{"compound": "trigonal HgCdSeTe", "space_group": "P3m1", "system": "(0001)-plane biaxial strain: -1%", "method": "TPSS", "volume per atom [Å³/atom]": 33.0}
{"compound": "CuO", "space_group": "P42/mmc", "system": "-1% uniaxial strain along [110]", "observed": "unstrained CuO (C2/c): volume = 9.85 Å³/atom (diffraction)", "method": "PET-MAD-S 1.6 (machine-learned potential)", "volume per atom [Å³/atom]": 10.7}
{"compound": "D022 Al₃Nb", "method": "PBEsol", "volume per atom [Å³/atom]": 15.7}
{"compound": "tetragonal MgCaF₄", "space_group": "P4/mmm", "method": "PBE", "volume per atom [Å³/atom]": 12.2}
{"compound": "tetragonal Pb₂SeTe", "space_group": "P4/mmm", "method": "r²SCAN", "volume per atom [Å³/atom]": 32.3}
{"compound": "tetragonal TiHfPb₂O₆", "space_group": "P4/mmm", "system": "at 20 GPa", "method": "MACE-MPA-0 (machine-learned potential)", "volume per atom [Å³/atom]": 12.3}
{"compound": "tetragonal ZrHfN₂", "space_group": "P4/mmm", "system": "at 3 GPa", "method": "RPBE", "volume per atom [Å³/atom]": 11.9}
{"compound": "rhombohedral Al₂Ga₂In₃As₇", "space_group": "R3m", "system": "(0001)-plane biaxial strain: +0.5%", "method": "PBEsol", "volume per atom [Å³/atom]": 25.2}
{"compound": "coesite (SiO2)", "space_group": "C2/c", "system": "+1.5% biaxial strain in the (001) plane", "observed": "unstrained SiO2 (C2/c): volume = 11.38 Å³/atom (diffraction)", "method": "PET-OMat-S (machine-learned potential)", "volume per atom [Å³/atom]": 12.1}
{"compound": "ZrPt", "space_group": "Pm-3m", "observed": "volume = 18.13 Å³/atom (diffraction)", "method": "r²SCAN+rVV10", "volume per atom [Å³/atom]": 18.5}
{"compound": "rhombohedral Co₃Y", "space_group": "R3̄m", "system": "(0001)-plane biaxial strain: -2.4%", "observed": "unstrained Co3Y (R-3m): volume = 14.79 Å³/atom (diffraction)", "method": "PET-OMat-S (machine-learned potential)", "volume per atom [Å³/atom]": 14.0}
{"compound": "BiSb3Te6", "space_group": "Cm", "method": "PBE+D3(BJ)", "volume per atom [Å³/atom]": 31.3}